DFT results

* Li2B [#164], (0001) surface plane: DFT (r2SCAN) γ_surf 0.3 J m-2
* CaCu2Zn3 [#191]: DFT (r2SCAN) heat of formation -0.2 eV per atom
* rock-salt barium oxide [#225]: a calculation of effective masses (r²SCAN on HSE06's structure, without spin-orbit coupling) energy separation between the CBM and the opposite-spin conduction band edge 0.00 eV, energy separation to the next conduction band at the CBM 4.28 eV, minimum splitting between the top two valence bands near the VBM 0.15 eV, smallest principal effective mass of holes 1.03 m0, m_h* along the heaviest direction 1.03 m0, absolute VBM offset between spin channels 0.00 eV
* AgPt2Se4 [#10]: r²SCAN+rVV10 calculated E_g 0.2 eV
* B2 cobalt aluminide, (111) surface plane: DFT (r2SCAN) γ_surf 2.6 J m-2
* BaIn2Al2 [#139]: r²SCAN+rVV10 elongation of the Wulff shape 1.19, equilibrium crystal shape (ECS) flatness 1, weighted surface energy of the Wulff shape 0.84 J m-2, formation energy E_f of 5 nm NPs -0.220 eV per atom, sphericity of the Wulff shape 0.94, proportion of the equilibrium crystal habit covered by {001} faces 0.5 %
* V5Ge3B [#193], (10-10) surface plane: DFT (r2SCAN) (remark: on (10−10), next to V) r2SCAN dissociative adsorption energy of H2 (adjacent fragments) -1.40 eV
* UCo2Ge2 [#139]: DFT (r2SCAN) net magnetic moment μ 0.1 μB/atom
* In4As3P [#215], H interstitial: r²SCAN+rVV10, against HSE06's band edges formation energy of interstitial H⁺ with the Fermi level at the valence band maximum 0.98 eV
* HgCd2S3 [#9]: hybrid DFT (HSE06) calculated smallest direct band-gap energy E_g,dir 1.48 eV, calculated band gap in the presence of spin-orbit coupling 1.47 eV, density 5.63 g/cm^3, energy relative to the most stable decomposition products 3 meV atom⁻¹
* Ba3ZnGe2 [#62]: DFT (r2SCAN) bulk modulus 27 GPa
* VAl5 [#182], (11-22) surface plane: DFT (r2SCAN) γ_surf 1.4 J m-2
* Ca2Hf3O8 [#12], H interstitial: the study of a defect (r²SCAN, against HSE06's band edges) defect formation energy at mid-gap under the most favorable growth conditions 0.43 eV
* Mg7ZnSc16O32 [#215]: r²SCAN0 heat of formation -3.6 eV per atom
* PdAl [#148], (11-20) surface plane: r²SCAN+rVV10 work function 4.7 eV
* Bi25GaO39 [#1], (101) surface plane: DFT (r2SCAN) γ_surf 0.6 J m-2
* Rb24Pb7GeF48 [#1]: DFT (r2SCAN) volume 20 A^3/atom
* Ta3AlC2 [#194], (10-10) surface plane: DFT (r2SCAN) work function 3.9 eV
* CdInPS [#160]: DFT (r2SCAN) heat of formation -0.6 eV per atom
* thulium disilicate [#12], neutral vacant O site: DFT (r2SCAN) (remark: 4f moments left out) net moment change per monovacancy (ΔM_vac) 0.00 μ_B
* tetrathallium mercury hexaiodide [#128], neutral vacant I site, under iodine-rich conditions: r²SCAN+rVV10 formation energy 1.7 eV
* Co3In7 [#229]: DFT (r2SCAN) heat of formation 0.0 eV per atom
* ilmenite-type TiSnO3 [#148], pH: 7: a Pourbaix diagram (r²SCAN+rVV10, with tabulated energies of ions and oxides) ΔG_pbx (pH 7, 1.23 V) 0.55 eV per atom, proportion of atoms other than O and H forming aqueous or gaseous species at 1.23 V and pH 7 0.00 %, volume of O-bearing solid corrosion products normalized to the volume of material consumed (pH 7, 1.23 V) 0.9
* NaAlSe2 [#140]: hybrid DFT (HSE06) heat of formation -1.2 eV per atom